Within vdW-DF-cx, Hf2Rh6C (Fm-3m) is found to have a density of states within about 0.2 eV of the Fermi level of 0.658 states/eV per atom. Within B3LYP, CsNa₂TaTeSe₃ (Cm) is found to have a calculated smallest direct gap of 2.928 eV. Within r2SCAN, Hf4Mn (Ibam) is found to have a density of states within about 0.2 eV of the Fermi level of 1.002 states/eV per atom, a spin polarisation near the Fermi level of -4.43 % and a largest spin moment on one atom of 1.809 μB. PbSbAsO₆ (P312) was studied in SCAN, where its mean electron effective mass equals 0.37 m_e. Within SCAN, tetragonal calcium titanium trioxide perovskite is found to have a volume of 11.2 Å³/atom. When it is measured, the volume is 11.76 Å³/atom (298 K, diffraction). ordered Mg₀.₂₅Hg₀.₇₅S (R3m) ((0001) plane strained biaxially by +2.4%) was studied in PBEsol, where its volume equals 25.3 Å³/atom. ordered AlSb₀.₅P₀.₅ (I4̄2d) (at p = 2 GPa) was studied in DD-PBE0, where its onset of strong absorption (10 per μm) equals 2.850 eV, its reflectance at 589 nm equals 29.23 %, its refractive index at 589 nm equals 3.349, its extinction coefficient at 589 nm equals 0.127, its refractive index at 193 nm equals 1.348 and its extinction coefficient at 193 nm equals 2.670. Within PBEsol, Pb4Sn2S3Se3 (Cm) is found to have a volume of 26.4 Å³/atom. Ca₂LaPt₂PdSn₃ (Amm2) was studied in optPBE-vdW, where its volume equals 23.4 Å³/atom. LuCu₂O₄ (I4₁/a) (ε_[001] = -1%, uniaxial) was studied in r2SCAN, where its lattice constant a equals 5.595 Å, its lattice constant c equals 9.414 Å, its density equals 8.251 g/cm³, its mean distance to the nearest neighbour equals 1.940 Å, its shortest distance from O to its first shell of neighbours equals 1.875 Å and its longest distance from O to its first shell of neighbours equals 1.888 Å. Mo₄Co₃Ir₃ (P3m1) was studied in MACE-MPA-0 (machine-learned potential), where its volume equals 13.9 Å³/atom. Within r2SCAN, Ti₈AgPdZn₂ (I4/mmm) (ε_[001] = +0.5%, uniaxial) is found to have a mean transverse strain of -0.207 %.